Calculated properties

crystal  space group  case  theory  result  measured
sulvanite-type copper vanadium telluride  P-43m  -  LDA  theoretical E_g^dir 0.902 eV  -
Mg2CdZn2Se5  R3m  -  DD-r2SCANH  theoretical E_g^dir 2.756 eV  -
O1-NiO2  P-3m1  -0.8% uniaxial strain along [1-100]  HSE06+D3  theoretical E_g^dir 2.861 eV; energy relative to the unstrained structure 0.797 meV per atom; uniaxial stress (tension positive) -3.070 GPa  -
NaLaSSe  R3m  -  r2SCANh  theoretical E_g^dir 3.736 eV  -
trigonal Ga2AlP2As  P3m1  +2.4% biaxial strain parallel to (0001)  DSH  theoretical E_g^dir 1.990 eV  -
B1 yttrium nitride  -  +1.5% (001) biaxial strain, out-of-plane dimension fixed  MVS  theoretical E_g^dir 1.163 eV  unstrained YN (Fm-3m): smallest direct gap = 1.45 eV (powder, optical absorption edge)
cubic zinc telluride  -  -  LDA  theoretical E_g^dir 1.056 eV  band gap = 2.2 eV (approximate)
rhombohedral Ca2BiBr  R-3m  constrained to the Ca2BiI lattice  HISS+SOC  theoretical E_g^dir 0.724 eV  -